Volume: calculated and measured

### alluaudite-type AgMn3(H2AsO4)(AsO4)2
| source | value | notes |
|---|---|---|
| r2SCAN+U | 11.89 Å³/atom | calculated |
| lab | 11.84 Å³/atom | diffraction |

### delta-Ni2Si
| source | value | notes |
|---|---|---|
| PBE0 | 10.69 Å³/atom | calculated |
| HSE | 10.67 Å³/atom | calculated |
| r²SCAN | 10.65 Å³/atom | calculated |
| MACE-MPA-0 (a learned potential that was trained on PBE), at its own relaxed structure and not DFT's | 10.95 Å³/atom | calculated |
| GGA-PBE | 11.04 Å³/atom | calculated |
| lab | 10.92 Å³/atom | diffraction |
| lab | 10.87 Å³/atom | diffraction |

### (NH4)2SrFe(CN)6·2H2O (C2/c)
| source | value | notes |
|---|---|---|
| r2SCAN+rVV10 | 10.78 Å³/atom | calculated |
| lab | 11.07 Å³/atom | 150 K, diffraction |

### Ce9Ni26P12 (P-6m2)
| source | value | notes |
|---|---|---|
| r²SCAN | 14.27 Å³/atom | calculated |
| lab | 15.21 Å³/atom | diffraction |

### SnCl4·5H2O (C2/c)
| source | value | notes |
|---|---|---|
| r2SCAN+rVV10 | 12.22 Å³/atom | calculated |
| lab | 12.80 Å³/atom | diffraction |

### Ti6Sn5 (P63/mmc)
| source | value | notes |
|---|---|---|
| r2SCAN+rVV10 | 19.07 Å³/atom | calculated |
| GGA-PBEsol | 18.75 Å³/atom | calculated |
| r²SCAN | 19.26 Å³/atom | calculated |
| LDA | 18.19 Å³/atom | calculated |
| lab | 19.16 Å³/atom | diffraction |
| lab | 19.04 Å³/atom | diffraction |

### KSnSb (P63mc)
| source | value | notes |
|---|---|---|
| GGA-PBEsol | 35.84 Å³/atom | calculated |
| LDA | 33.92 Å³/atom | calculated |
| r²SCAN | 36.81 Å³/atom | calculated |
| HSE | 36.86 Å³/atom | calculated |
| GGA-PBE | 37.86 Å³/atom | calculated |
| lab | 35.89 Å³/atom | diffraction |

### Ca2FeGaO5 (Pnma)
| source | value | notes |
|---|---|---|
| HSE | 12.32 Å³/atom | calculated |
| r2SCAN+U | 12.32 Å³/atom | calculated |
| lab | 12.31 Å³/atom | diffraction |

### C7H14BrNO (P-1)
| source | value | notes |
|---|---|---|
| r2SCAN+rVV10 | 9.02 Å³/atom | calculated |
| lab | 9.83 Å³/atom | 293 K, diffraction |

### CuInW2O8 (C2/c)
| source | value | notes |
|---|---|---|
| r²SCAN | 11.57 Å³/atom | calculated |
| AM05 | 11.61 Å³/atom | calculated |
| GGA-PBEsol | 11.48 Å³/atom | calculated |
| GGA-PBE | 12.02 Å³/atom | calculated |
| HSE | 11.84 Å³/atom | calculated |
| lab | 11.68 Å³/atom | diffraction |

### Ni15Te12O34Cl10 (P-1)
| source | value | notes |
|---|---|---|
| r2SCAN+U | 15.01 Å³/atom | calculated |
| lab | 14.78 Å³/atom | 293 K, diffraction |

### C10H10O4 (P-1)
| source | value | notes |
|---|---|---|
| r2SCAN+rVV10 | 8.97 Å³/atom | calculated |
| lab | 9.58 Å³/atom | 120 K, diffraction |
| lab | 9.06 Å³/atom | 122 K, diffraction |
| lab | 9.91 Å³/atom | 100 K, diffraction |
| lab | 9.78 Å³/atom | 293 K, diffraction |